At the revPBE+D3(BJ) level, the (11-20) facet of GaAlO3 [R-3] (4.9 Å thick film) shows a calculated bandgap of 2.01 eV. In the lab, GaAlO3 (alloy, R-3c) shows a band gap of 6.45 eV (film, XPS energy-loss onset).